We ran HSE06 on HMg₂P (R-3m) and found that its computed Eg (direct) is 3.601 eV. When Hf₂NSn (R-3m) (in the Ti₂SnN lattice) is calculated with r2SCAN, the lowest optical phonon frequency at Γ (imaginary shown as negative) is 119.5 cm-1. We ran PET-MAD-S 1.6 (machine-learned potential) on ordered AlAs₀.₈Sb₀.₂ (I-4) (-0.8% uniaxial strain parallel to [001]) and found that its average volume per atom is 24.1 Å³ per atom. We ran r2SCAN on ordered Ba₀.₅Sr₀.₅Au₂ (Immm) and found that its ΔHf is -0.80 eV/atom. We ran HSE06 on B2 RuV (Pm-3m) (+4.5% uniaxial strain parallel to [111]) and found that its DOS within ~0.2 eV of EF is 1.170 states/eV per atom, its average Fermi velocity is 4.050 10⁵ m/s, its E_strain is 14.03 meV atom⁻¹ and its applied uniaxial stress (σ > 0 for tension) is 8.806 GPa. When ordered Ba₀.₂Sr₀.₈O (C2/m) is calculated with rigid-ion Morse (force field), the average volume per atom is 17.7 Å³ per atom. When InSn (I4₁/amd) is calculated with r2SCAN, the DOS within ~0.2 eV of EF is 0.472 states/eV per atom, the average Fermi velocity is 12.33 10⁵ m/s, the direction-averaged ωp is 9.641 eV, the ab-plane unscreened plasma frequency is 9.438 eV, the unscreened plasma frequency along c is 10.04 eV and the product of resistivity and electron mean free path, averaged over directions is 7.747 10⁻¹⁶ Ω m². We ran MS0 on Mg3Hg2ZnS6 (P3m1) and found that its effective mass of electrons is 0.19 m0. When La2Pd3Ge (R-3m) is calculated with PBEsol, the ΔHf is -0.82 eV/atom. We ran evGW0@PBEsol on Ca₂NbO₇Ta (Cm) and found that its computed band gap is 6.78 eV. When ordered AlP₀.₂₅As₀.₇₅ (I-42m) is calculated with r2SCAN, the a is 5.625 Å, the lattice constant c is 11.25 Å, the crystal density is 3.395 g/cm3 and the avg. NN distance rNN is 2.410 Å. We ran BEEF-vdW on Hf2Pd3Ag (P4mm) (+0.5% uniaxial strain along [001]) and found that its average volume per atom is 17.8 Å³ per atom. When AlMoNbRh (P4mm) is calculated with r2SCAN, the ΔHf is -0.40 eV/atom. When BrCl₅N₂Y₄ (Cm) is calculated with HSE06, the average volume per atom is 24.7 Å³ per atom. When Au₃Bi₂CsKNa (R3m) is calculated with r2SCAN, the ΔHf is -0.42 eV/atom. We ran PBEsol on Ni₂SiSr (R-3m) and found that its K0 is 85 GPa. We ran r2SCAN+D3(BJ)+SOC on Hf4Zr (I4/m) and found that its DOS within ~0.2 eV of EF is 1.323 states/eV per atom. We ran PBEsol on ramsdellite TiO2 (Pnma) and found that its lowest optical phonon frequency at Γ (imaginary shown as negative) is 50.48 cm-1. We ran CAM-B3LYP on MgO₃Zn₂ (P3m1) and found that its computed Eg (direct) is 6.129 eV. In experiments on MgO3Zn2 (alloy, P63mc), the band gap is 3.99 eV (film, optical transmission). When AlB2-type scandium diboride is calculated with r2SCAN, the DOS within ~0.2 eV of EF is 0.282 states/eV per atom and the average Fermi velocity is 6.299 10⁵ m/s. We ran HSEsol on Cu₂ZnZr (Fm-3m) and found that its average volume per atom is 14.4 Å³ per atom. When it is measured, the volume is 14.75 Å³/atom (diffraction). We ran r2SCAN on MgZn2CdS3Se (Cm) and found that its hole effective mass (harmonic mean over directions) is 0.448 m0, its highest phonon frequency at q = 0 for the cell used in the calculation is 333.2 cm-1 and its mixing energy relative to MgCd₃S₃Se and MgZn₃S₃Se in the Cm structure is 11.93 meV atom⁻¹. When Ti4PtZn (P4/mmm) is calculated with PBEsol (remark: without LO-TO splitting), the ω_max(Γ) is 313 cm-1. We ran PBEsol on Fr2AgScBr2Cl4 (I4/mmm) and found that its computed band gap is 2.90 eV. We ran HSE06 on Al4SiC4 (P63mc) (-0.75% biaxial strain in the (0001) plane) (remark: without LO-TO splitting) and found that its ω_max(Γ) is 926 cm-1. We ran r2SCAN on O₅Sr₃Zn₂ (Immm) and found that its crystal density is 5.438 g/cm3, its avg. NN distance rNN is 2.172 Å, its a is 3.441 Å, its unit-cell edge length b is 4.005 Å, its lattice constant c is 20.99 Å and its average distance between Zn and its 4 nearest neighbours is 2.013 Å. When BaGe₂PdSi (I4mm) is calculated with PBEsol, the average volume per atom is 20.4 Å³ per atom. We ran PBEsol+D3 on rock-salt AgCl (Fm-3m) (+0.8% uniaxial strain along [111]) and found that its computed Eg (direct) is 2.814 eV. When unstrained AgCl (Fm-3m) is measured, the smallest direct gap is 5.1 eV (roughly, at an unstated temperature, from the absorption edge). When alpha-CdSO4 (Pmn21) is calculated with M06-SX, the computed Eg (direct) is 6.171 eV. We ran MACE-MPA-0 (machine-learned potential) on MgTiZn (P4/nmm) (remark: doubtful: it relaxed to a cell whose proportions differ from the given one's by over 8%) and found that its ΔHf is -0.11 eV/atom. We ran r2SCAN on AlInLi₂S₃Se (P1) and found that its average volume per atom is 22.1 Å³ per atom. When FMnS (P3m1) is calculated with rVV10 (remark: not the ground state; without LO-TO splitting), the ω_max(Γ) is 319 cm-1.